RbCuNpS3 (Cmcm): calculated and measured properties

Volume. Calculations give 25.03 Å³/atom with DFT (r2SCAN), 25.59 Å³/atom with MACE-MPA-0 (machine-learned potential) and 23.62 Å³/atom with DFT-PBEsol. In the lab it is 24.26 Å³/atom (100 K, diffraction).